When a neutral vacancy on the Al sublattice in ordered In0.75Al0.25N (#31) (Al-rich) is calculated with r2SCAN, the formation enthalpy is 8.41 eV.

We ran a search for surface states (r2SCAN) on ordered Mg0.5Zn0.5O (#156) (remark: may differ on a face or cut of like energy) and found that its calculated intrusion of empty surface bands into the bulk gap is 0.00 eV, its calculated extent of occupied surface states into the band gap is 0.25 eV and its calculated total extent of surface states into the band gap is 0.25 eV.

We ran r2SCAN+rVV10 on K2Ca(SeO3)2 (#166) and found that its energy of the self-trapped hole level above the valence band maximum is 1.98 eV and its E_ST (hole) is 0.794 eV.

We ran HSE06 on Ba8La15ScO32 (#166) and found that its average volume per atom is 20.1 Å³/atom.

We ran GW (G₀W₀@r2SCAN) on α-BaZn2As2 (start: r²SCAN) and found that its calculated band gap is 0.88 eV. Experiment gives BaZn2As2 (tetragonal ThCr2Si2-type (beta), I4/mmm) a band gap of 0.23 eV (ceramic, four-probe dc conductivity).

When a dilute Pb solute in MnP-type palladium monosilicide (#62) is calculated with LDA, the enthalpy of solution of Pb substituting for Si is 1.36 eV, the Si-site substitutional solution enthalpy of Pb at solute saturation is 1.36 eV and the volume change per Pb atom substituting for Si is 11.6 Å3.

We ran r2SCAN+rVV10 on the (110) surface of double perovskite Ba2MgWO6 (Fm-3m) (remark: about 1.9 eV less on a face of like energy) and found that its electron affinity at the semilocal level is 2.97 eV and its VBM depth below vacuum (semi-local functional) is 6.30 eV.

We ran r2SCAN on MnNbCl6 (#163) (remark: the magnetic order is undecided) and found that its net spin moment is 0.75 Bohr magnetons per atom.

We ran r2SCAN on the (11-20) NdNi4Ga6 surface (#187) (no spin) and found that its surface energy σ is 1.36 J/m^2.

We ran r2SCAN on Mg in an interstitial position in Sc2Zr3N4 (#164) and found that its binding energy for single-Mg insertion is -4.46 eV, its voltage on addition of one Mg atom is -2.23 V, its V(host + one Mg atom) − V(host) is 19.1 Å3 and its change in total magnetic moment of the cell on adding one Mg atom is -3.7 Bohr magnetons.

We ran TASK on BaCaSi (Pnma) and found that its calculated difference between the minimum direct gap and the fundamental gap with the TASK functional is 0.00 eV.

We ran r2SCAN+rVV10 on vacancy-ordered double perovskite rubidium hexachlorotitanate(IV) and found that its formation energy per atom is -2.19 eV atom⁻¹. Experimentally, Rb2TiCl6 (Fm-3m) has a formation enthalpy of -1767 kJ/mol.

We ran r2SCAN+rVV10 on PbMgF4 (#36) and found that its bulk modulus is 74 GPa.

When a neutral vacancy on the O sublattice in bismuth orthoarsenate (#14) (O-rich) is calculated with r2SCAN, the formation enthalpy is 1.99 eV.

When NaInS2 (#166) is calculated with HSE06+D3, the average volume per atom is 19.8 Å³/atom. In experiments on it, the volume is 20.76 Å³/atom (diffraction).

When the (001) Dy2AsSe surface (#59) is calculated with r2SCAN+rVV10, the surface energy σ is 1.15 J/m^2.